Simulation summary

We ran GGA-PBEsol on ordered Sc2Se0.5Te2.5 (space group Imm2, No. 44) and found that its density of states within about 0.2 eV of the Fermi level is 0.499 states/eV per atom.
We ran GGA-PBEsol on ordered K2Na0.5Li0.5BP2 (space group Cm, No. 8) (P = 3 GPa) and found that its volume is 22.6 Å³/atom.
We ran HSE06 on Al5Cu3Pt2 (space group P4/mmm, No. 123) (+2.4% axial strain in the [110] direction) and found that its computed band gap is 0.00 eV.
When AsCuPSr2 (space group Cmc2_1, No. 36) is calculated with r²SCAN, the bulk modulus is 47 GPa.
When AlGa2Te4 (space group P1, No. 1) is calculated with GGA-PBEsol, the volume is 30.8 Å³/atom.
We ran r²SCAN on Ca2O4Pb (space group I4/mmm, No. 139) (lattice fixed to that of Ca2ZrO4) and found that its hole mass (harmonic mean over directions) is 0.573 m_e.
We ran r2SCAN+rVV10 on TaN (space group P63mc) (remark: doubtful) and found that its mean Fermi velocity is 2.456 10⁵ m/s.
We ran HSE06@PBE on MgZn3O4 (space group Pm) (+1.5% uniaxial strain along [001]) and found that its computed band gap is 3.09 eV. Experiment gives MgZn3O4 (alloy, P63mc) a band gap of 3.83 eV (film, optical absorption).
We ran r²SCAN on NiNbO3 (space group R-3c) and found that its density is 5.973 g/cm³, its mean distance to the nearest neighbour is 1.946 Å, its lattice constant a is 5.167 Å, its lattice constant c is 14.40 Å and its mean distance from the Ni site to its 3 nearest neighbours is 1.927 Å.
When CCa2O4 (space group Pnma, No. 62) (lattice fixed to that of Ca2SiO4) is calculated with r²SCAN, the mean distance to the nearest neighbour is 1.690 Å and the mean distance from the C site to its 4 nearest neighbours is 1.433 Å.
We ran r²SCAN on GeS4Sc2 (space group I-4m2, No. 119) and found that its hole mass (harmonic mean over directions) is 0.185 m_e.
We ran HSE06 on ordered Mg0.4Cd0.6S0.4Te0.6 (space group R3m, No. 160) (lattice fixed to that of Mg2Zn3S2Te3) and found that its computed smallest direct gap is 1.424 eV.
We ran GGA-PBEsol on AsBN4Si (space group R3, No. 146) and found that its volume is 13.1 Å³/atom.
We ran optB88-vdW on Al3Co2Cu2 (space group I4mm, No. 107) and found that its density of states within about 0.2 eV of the Fermi level is 0.452 states/eV per atom, its spin polarisation near the Fermi level is 5.84 % and its largest spin moment on one atom is 0.462 μB.
We ran HSE06+D3 on Cl4Si (space group I-43m, No. 217) (lattice fixed to that of SiBr4) and found that its computed smallest direct gap is 7.548 eV and its median energy of the optical transitions is 12.13 eV.
We ran GGA-PBEsol on Nb2S5 (space group Pmma) and found that its formation energy is -0.60 eV/atom.